r²SCAN+rVV10 gives NiP2Se7 in P-3m1 a net moment of 0.00 μB/atom.
DFT-PBEsol predicts that Ca2FeRh4B4 in Fmmm has an energy of formation of -0.54 eV/atom.
DFT (r2SCAN) gives BiRhO3 in R3c a calculated band gap of 0.78 eV. Experiment gives BiRhO3 (Pnma) a band gap of 1.3 eV (powder, diffuse reflectance).
DFT (r2SCAN) gives CuGa2PN4 in I-42m a calculated band gap of 1.16 eV.
r²SCAN+U+rVV10 gives NiMoCl6 in R-3 a volume of 21.1 Å³/atom.
DFT (r2SCAN) predicts that Li3ScNi2 in Fd-3m has a density of 3.06 g/cm³, an energy above competing phases of 232 meV/atom, a cohesive energy of 3.02 eV/atom and a states at Fermi level of 0.69 per eV per atom.
r²SCAN+U gives Fe3O5 in P21/c a bulk modulus of 99 GPa.
r²SCAN+U predicts that Ba2Mn2F11 in P32 has a bulk modulus of 40 GPa.
r²SCAN+DMFT on the frontier bands at 600 K, paramagnetic predicts that layered perovskite Sr2MoO4 (bands: r2scan, kelvin: 600) has a paramagnet's gap by DMFT on the frontier bands of 0.0 eV. In experiments on Sr2MoO4 (I4/mmm), the band gap is 0 eV (a metal, no gap).
DFT (r2SCAN) gives TbFe2SiC in Cmcm a volume of 13.6 Å³/atom.
DFT (r2SCAN) gives CaFe2N3 in Cmc21 a largest atomic moment of 2.83 μB, a magnetisation of 0.00 T, a size of the spin polarisation at Fermi level of 0.00 % and a lead of parallel spins over the best other order of -329 meV per magnetic atom.
DFT (r2SCAN) gives Mg7Mn4AlH24 in P-42m a density of 2.74 g/cm³, an energy above competing phases of 28 meV/atom and a cohesive energy of 2.55 eV/atom.